Calculated properties

InTe in I4/mcm, +3% biaxial strain in the (001) plane; PBE; mean atomic volume 35.2 Å^3/atom; vs measured: unstrained InTe (Fm-3m): volume 29.22 Å³/atom (diffraction)
CrMoO$_6$ in No. 6; PET-OMAD-S+D3(BJ) (machine-learned potential); frequency of the lowest Γ-point optical mode (negative values denote imaginary frequencies) 61.36 cm^-1
CoCs$_3$Br$_5$ in No. 140, (001) biaxial strain, ε = +2%; PBE; mean atomic volume 42.4 Å^3/atom; vs measured: unstrained CoCs3Br5 (I4/mcm): volume 37.39 Å³/atom (diffraction)
AlNiCoFe in No. 99, +4.5% shear, axes [100] and [001]; MACE-MPA-0 (machine-learned potential); total energy per atom referenced to zero strain 8.956 meV atom⁻¹; shear component of the stress tensor 5.382 GPa